First-principles data

DFT-r2SCAN run on Ge2Si (I-4m2) finished: volume = 21.8 Å³/atom
SCAN run on CaPb3 (Pm-3m, No. 221) finished: volume = 29.1 Å³/atom; vs lab value: volume = 29.25 Å³/atom (diffraction)